Compound  Space group  System  Theory  Theoretical energy gap [eV]  expt.
B1 MgSe  -  -  LDA  1.55  MgSe (zinc blende, F-43m): band gap 4.05 eV (300 K)
Ge₁₁C  P3m1, No. 156  biaxially strained by +1.6% in the (0001) plane  GGA-PBEsol  0.00  -
Hf₄CP₄  I4/mmm, No. 139  -  GGA-PBE  0.00  -
CoCuSbAs  P3m1, No. 156  -  WC  0.00  -
1T'-MoTe₂  -  uniaxial strain ∥ [010]: +0.5%  rev-vdW-DF2  0.00  MoTe2 (P21/m): band gap 0.01 eV (film, 1 layer, Arrhenius fit of resistance near charge neutrality)
Al₄AsSb₃  Amm2, No. 38  -  GGA-PBEsol  0.45  -
PbAl₂TiO₆  I4̄2m, No. 121  -  GGA-PBEsol  0.85  -
Co₂PdNiGe₄  Pm, No. 6  +1.5% (001) biaxial strain, out-of-plane dimension fixed  GGA-PBEsol  0.00  -
Föppl-structure LiO  -  biaxially strained by -0.75% in the (0001) plane  GW (G0W0 from PBE)  5.30  unstrained LiO (P63/mmc): optical gap 3.0 eV (powder, 295 K, UV/Vis diffuse reflectance)
B20 NiSi  P2₁3, No. 198  biaxially strained by +1.6% in the (001) plane  WC  0.00  unstrained NiSi (Pnma): band gap 0 eV (a metal, no gap)
Mo2N  I41/amd  -3% biaxial strain in the (001) plane  GGA-PBEsol  0.00  unstrained Mo2N (phase not stated): band gap 0 eV (a metal, no gap)
ScCu₂AlO₄  P3̄m1, No. 164  same cell size and shape as ScCu₂GaO₄  HSE  3.11  -
B₃AlN₃As  P3m1, No. 156  -  GGA-PBEsol  0.00  -
Ba₄Zr₃SnO₁₂  Im3̄m, No. 229  -  HSE06@PBE  5.69  -
HfZr₂N₃  P3̄m1, No. 164  biaxially strained by +1% in the (0001) plane  vdW-DF  0.00  -
LaY₂LuO₆  Pm, No. 6  -  r²SCAN  4.50  -